Calculated properties

Calculations on CsCl-type ScAl with PET-MAD (a learned potential that was trained on r2SCAN), at its own relaxed structure and not DFT's yield a volume of 19.2 Å³/atom. With HSE06, we obtain for rock salt strontium oxide (on the r2SCAN structure) a computed least direct gap of 4.89 eV. Experimentally, SrO (Fm-3m) has a smallest direct gap of 5.79 eV (NaCl structure, 2 K, at X). Calculations on Ruddlesden-Popper strontium orthotitanate with B3LYP (remark: without LO-TO splitting) yield a highest zone-center phonon frequency of 559 cm-1. In experiments on it, the highest zone-centre phonon is 578 cm⁻¹ (powder, Raman). With HSE06, we obtain for half-Heusler yttrium platinum antimonide a formation energy of -1.43 eV/atom. With HSE06, we obtain for Na2SO3 (P-3) a computed band gap of 6.46 eV. Calculations on Sr2CdGe2OS6 (P-421m) with r2SCAN yield a formation energy of -1.41 eV/atom. Calculations on A15 triniobium aluminide (#223) with vdW-DF3-opt2 yield a lattice constant a of 5.165 Å. When it is measured, a = 5.187 Å (Cr3Si type). Calculations on HgCl2 (Pnma) with vdW-DF3-opt2 yield a formation energy of -0.75 eV/atom. Experimentally, it has a formation enthalpy of -228.4 kJ/mol, or -0.7891 eV/atom (298 K). With r2SCANh, we obtain for zircon-type erbium orthovanadate an elastic constant C33 of 346 GPa, an elastic constant C44 of 53.0 GPa and an elastic constant C66 of 21.3 GPa. As measured, it has a C33 of 313 GPa (Brillouin scattering), a C44 of 50.1 GPa (Brillouin scattering) and a C66 of 17.7 GPa (Brillouin scattering). Calculations on SnGeS3 (#14) (on the r2SCAN+rVV10 structure) with HSE06 with spin-orbit coupling yield a computed band gap of 2.16 eV. When SnGeS3 (P21/c) is measured, the band gap is 2.23 eV. Calculations on aluminum nitride (#216) with r2SCAN0 yield a computed least direct gap of 6.86 eV. In the lab, AlN (F-43m) shows a smallest direct gap of 5.93 eV (film, spectroscopic ellipsometry). Calculations on bowieite (rhodium(III) sulfide) (on the r2SCAN structure) with HSE06 yield a computed least direct gap of 1.15 eV. In the lab, it shows a band gap of 0.8 eV (orthorhombic, thermal gap). With revPBE, we obtain for HoAu3 (#59) a formation energy of -0.72 eV/atom. Calculations on cubic zirconium tungstate (#198) with MS2 yield a computed least direct gap of 4.02 eV. As measured, it has an optical gap of 4.0 eV (at an unstated temperature). With PBE, we obtain for iridium diselenide (#62) a formation energy of -0.34 eV/atom. Calculations on Ba4Ge3S9Cl2 (#173) (on the r2SCAN+rVV10 structure) with G₀W₀@PBE yield a computed least direct gap of 4.25 eV. Experimentally, it has a band gap of 2.91 eV (hexagonal). Calculations on Na2CdSnS4 (C2) with HSEsol yield a formation energy of -0.89 eV/atom. Calculations on magnesium oxide with r2SCAN0 yield an elastic constant C33 of 334 GPa, an elastic constant C44 of 165 GPa and an elastic constant C66 of 165 GPa. Measurements on it find a C44 of 155.7 GPa (rocksalt, quoted experiment). With r2SCAN+rVV10, we obtain for sodium chlorate (#198) a bulk modulus of 35 GPa. Measurements on it find a bulk modulus of 25.89 GPa (cubic, 298 K, adiabatic, from single-crystal constants, resonance). With revPBE, we obtain for rock salt europium selenide (#225) an isotropic shear modulus of 29.4 GPa, an isotropic Young's modulus of 70.4 GPa, an isotropic Poisson's ratio of 0.199, an elastic constant C11 of 98.8 GPa, an elastic constant C12 of 9.1 GPa and an elastic constant C13 of 9.1 GPa. Experiment gives it a C11 of 116 GPa (cubic, 77 K) and a C12 of 12 GPa (cubic, 77 K). Calculations on LiIO3 (P63) with HSE06, corrected for spin-orbit coupling yield a computed band gap of 5.35 eV. When it is measured, the band gap is 4.0 eV (298 K). With r2SCAN, corrected for spin-orbit coupling, we obtain for beta-K2SO4-type thallium selenate a computed band gap of 3.63 eV. Calculations on CsCl-type CsAu (Pm-3m) with rev-vdW-DF2 yield a volume of 38.1 Å³/atom. In experiments on CsAu (Pm-3m), the volume is 38.60 Å³/atom (293 K, diffraction). Calculations on rock salt cerium monosulfide with LAK yield a formation energy of -2.35 eV/atom. In experiments on it, the formation enthalpy is -2.366 eV/atom (cubic, 298 K).